MoSn2 [P6222]; DFT-PBEsol; V/N 19.2 Å3/atom
ordered Na0.5Li0.5Te0.25Se0.75 [P3m1], at 0.5 GPa; PET-OMat-S (machine-learned potential); V/N 23.9 Å3/atom
CdI2-type magnesium bromide, +1% biaxial strain parallel to (0001); PBE+D3; V/N 27.4 Å3/atom
ordered CdSnS1.5Te0.5 [Pmmm], at 4 GPa; SevenNet-l3i5 (machine-learned potential); V/N 23.1 Å3/atom
TaNb2N3 [C2/m]; revPBE; V/N 11.0 Å3/atom
SnSi4C2Ge3 [Cm], +2% uniaxial strain along [001]; GFN1-xTB (tight binding); V/N 17.9 Å3/atom
LuF3 (lutetium trifluoride) [P-3m1]; r2SCAN+D4; V/N 13.2 Å3/atom
V3MoO6 [R3], uniaxial strain ∥ [0001]: +2.4%; PET-OMat-S (machine-learned potential) (remark: doubtful: it relaxed to a cell whose proportions differ from the given one's by over 8%); V/N 11.3 Å3/atom
cubic BaTiO3 [Pm-3m]; DFT (LDA); V/N 12.3 Å3/atom [measured: volume 13.14 Å³/atom (298 K, diffraction)]
ordered Sc0.625Al0.375N [R-3m], at 4 GPa; PET-MAD-S 1.6 (machine-learned potential); V/N 10.0 Å3/atom
ordered Sc0.75In0.25N [C2/m]; DFT-PBEsol; V/N 11.6 Å3/atom
ScNiAs [F-43m]; MACE-MPA-0 (machine-learned potential); V/N 16.4 Å3/atom
MgZn2O3 [C2/m], -1.5% biaxial strain in the (001) plane; MACE-MPA-0 (machine-learned potential); V/N 9.8 Å3/atom
ordered W0.5Mo0.5STe [P3m1]; PET-OMAD-S+D3(BJ) (machine-learned potential); V/N 19.4 Å3/atom
Pb2CuCdO4 [P4/mmm], at 6 GPa; MACE-MPA-0 (machine-learned potential); V/N 15.8 Å3/atom
CoNiGeSi [Pmm2], uniaxial strain ∥ [001]: +1.6%; DFT-PBE (remark: doubtful: it relaxed to a cell whose proportions differ from the given one's by over 8%); V/N 12.5 Å3/atom